Calculated properties

When USiSe in I4/mmm, #139 is calculated with r2SCAN (remark: the crystal is unstable), the energy given off in reacting with ice is 3.70 eV per molecule.
When NiReF6 in I4/m is calculated with r2SCAN+U, the density is 5.17 g/cm³ and the energy above competing phases is -51 meV/atom.
When Li4(PO4)F in P-1 is calculated with r2SCAN, the density is 2.40 g/cm³, the energy above competing phases is 9 meV/atom and the cohesive energy is 4.89 eV/atom.
When PbSnMo2S6 in P1, #1 is calculated with r2SCAN+rVV10, the formation energy is -0.81 eV/atom.
We ran the learned potential PET-MAD (on structures that it relaxed and DFT didn't) on LiBe3BO5 in P1 (ion: Li, by: vacancy) and found that its migration barrier for Li by vacancies, by a learned potential is 2.04 eV.
When CeOs5B4 in P2/m, #10 is calculated with r2SCAN, the magnetic moment is 0.00 μB/atom.
In the lab, CsSmCdTe3 (Cmcm) shows a density of 5.689 g/cm³ (orthorhombic, calculated from X-ray cell). We ran r2SCAN on CsSmCdTe3 in Cmcm, #63 and found that its density is 5.49 g/cm³ and its energy above competing phases is -19 meV/atom.
We ran r2SCAN on UPd2Al2 in P4/nmm, #129 and found that its volume is 18.8 Å³/atom.
We ran r2SCAN on Lu12Ni2Tl3 in I4/mmm, #139 and found that its formation energy is -0.28 eV/atom.
When Cd2PtS4 in Cmmm, #65 is calculated with r2SCAN+rVV10, the calculated least direct gap is 0.70 eV.
We ran r2SCAN on Ca2Ir2Al in C2/c, #15 (spin-restricted) and found that its volume is 20.8 Å³/atom.
When nadorite (PbSbO2Cl) is calculated with r2SCAN+rVV10, the calculated least direct gap is 2.29 eV.
When HgAuTeI in Pbcm, #57 is calculated with r2SCAN+rVV10, the magnetic moment is 0.00 μB/atom.
When EuIr2B2 in Fddd is calculated with PBE, the bulk modulus is 177 GPa.
When LiBO2 (P21/c) is measured, the optical gap is 7.56 eV (vacuum-UV transmission cutoff). When LiBO2 (phase not stated) is measured, the density is 2.18 g/cm³ (298 K, monoclinic). When LiBO2 in I-42d, #122 is calculated with PBE0, the calculated least direct gap is 10.05 eV, the density is 2.91 g/cm³ and the energy above competing phases is -21 meV/atom.
Experiment gives SbBr3 (phase not stated) a density of 4.35 g/cm³ (298 K). We ran r2SCAN+D4 on SbBr3 in Pnma, #62 and found that its density is 4.35 g/cm³ and its energy above competing phases is -257 meV/atom.
When Li2MgTiO4 in Aem2 is calculated with r2SCAN, the density is 3.54 g/cm³ and the cohesive energy is 5.49 eV/atom.
In the lab, BaZrO3 (Pm-3m) shows a volume of 14.73 Å³/atom (diffraction). We ran r2SCAN+rVV10 on BaZrO3 in Imma, #74 and found that its volume is 14.7 Å³/atom.
We ran r2SCAN on TlTaF6 in P312, #149 and found that its formation energy is -3.18 eV/atom.
When CsNdCdTe3 in Cmcm is calculated with r2SCAN (remark: 4f moments left out), the magnetic moment is 0.00 μB/atom.
We ran r2SCAN+U fit to orders, mean field on Ac2NiMnO6 in R-3, #148 (transition: Curie) and found that its mean-field Curie temperature by the fit to orders is 496 K.
When Li2V3O7 in P1, #1 is calculated with r2SCAN+U, the density is 3.74 g/cm³ and the energy above competing phases is 48 meV/atom.
We ran QSGW with the vertex on NaCaP in F-43m, #216 and found that its band gap by QSGW with the vertex is 3.09 eV and its least direct gap by QSGW with the vertex is 3.19 eV.
When Ba2CdH6 in Fm-3m is calculated with HSE06, the calculated band gap is 2.53 eV.